Computed values

| formula | symmetry | system | functional | remark | result | measured |
|---|---|---|---|---|---|---|
| V5S4 | #87 | (110) facet, 18.8 Å slab | PET-OMat-S (machine-learned potential) | - | E_surf 0.74 J/m² | - |
| Ga10AlInP10As2 | #1 | P_{i}[0], 24-site supercell, all Δμ = 0 relative to the elemental phases | revPBE | doubtful: it includes the strain energy of another functional's geometry | defect formation energy 2.94 eV | - |
| ordered In0.75Ga0.25Te | #2 | (010) facet, 13.9 Å slab | DFT-r2SCAN | - | DOS within ~0.2 eV of EF 0.243 states/eV per atom | - |
| rock-salt InAs | Fm-3m | (001) surface, 11.5 Å film | PBE+D3(BJ) | doubtful: it includes the strain energy of another functional's geometry | E_surf 0.54 J/m² | InAs (F-43m): surface energy = 0.43 J/m² (single crystal, (110) face, indentation) |
| monoclinic ZrO2 | #14 | (010) facet, 10.4 Å slab | DFT (LDA) | - | IP 3.83 eV | - |
| Ru3Rh2Al5 | C2/m | - | DFT-PBEsol | - | a 12.63 Å; lattice parameter b 4.215 Å; lattice parameter c 5.157 Å; β (conventional cell) 105.7 deg | - |
| pyrite PtP2 | - | (001) facet, 5.7 Å slab | DFT (LDA) | - | electron affinity (EA) 5.17 eV | - |
| SrCaFe4As4 | Cmmm | - | DFT (LDA) | doubtful: it includes the strain energy of another functional's geometry | ΔEf -0.58 eV atom⁻¹ | - |
| Fe3Co2Ni | #65 | (010) facet, 11.7 Å slab | RPBE | - | net magnetization 2.11 Bohr magnetons per atom | - |
| ScTlSe2 | #166 | - | GLLB-SC | - | computed direct gap Eg,dir 1.973 eV | - |
| M'-YTaO4 | - | - | DFT (LDA) | doubtful: it includes the strain energy of another functional's geometry | ΔEf -3.68 eV atom⁻¹ | formation enthalpy = -2067 kJ/mol (M' monoclinic, powder, 298 K, oxide melt solution calorimetry with literature oxide enthalpies) |
| Fe | #139 | O_{i}[0], 32-site supercell, all Δμ = 0 relative to the elemental phases | DFT-PBE | - | defect formation energy -0.09 eV | - |
| rutile GeO2 | #136 | N_{O}, 1 out of 16 | DFT-PBE | - | net spin magnetic moment per cell 1 Bohr magnetons; maximum local spin moment 0.304 Bohr magnetons | - |
| AlInP2 | P-4m2 | - | SevenNet-0 (machine-learned potential) | - | volume 23.5 Å^3/atom | - |
| ordered KCl0.5Br0.5 | #166 | (11-20) facet, 9.0 Å slab | HSE06@PBE | - | electron affinity (EA) 1.36 eV | - |
| fcc Cu | - | (001) facet, 8.9 Å slab | DFT (LDA) | - | electron work function 4.81 eV | work function = 4.6 eV (single crystal, (001) face) |
| Li4MgHg2Ge | #160 | - | DFT-PBEsol | - | a 4.559 Å; lattice parameter c 22.85 Å | - |
| TaMoN2 | P-3m1 | (10-10) surface, 9.9 Å film | DFT-PBEsol | - | electron work function 4.31 eV | - |
| SnSSe | P21/m | sheet, 2 layers | r2SCAN+D3(BJ) | - | cleaving energy 0.29 J/m² | - |
| ordered GaTe0.5Se0.5 | #160 | isolated sheet, 2-layer slab | DFT-HSE06 | - | computed Eg 1.70 eV | GaTe0.5Se0.5 (alloy, monoclinic, C2/m): band gap = 1.8 eV (nanostructure, photoluminescence) |
| ordered PbGe0.5Si0.5O4 | #47 | - | PW91 | - | computed Eg 0.00 eV | - |
| PdNiIn3 | #156 | (11-20) facet, 4.4 Å slab | revPBE | - | electron work function 3.99 eV | - |
| β-InSe | P63/mmc | - | PBE+D3(BJ) | - | electron effective mass m* 0.07 m_0 | InSe (phase not stated): electron mass = 0.143 m_e |
| SrAlGe | - | slab model of the (11-20) surface, film thickness ~11 Å, plane indexed on the ordered lattice, Ga replacing the outermost Al atoms | DFT-r2SCAN | - | electron work function 3.78 eV | - |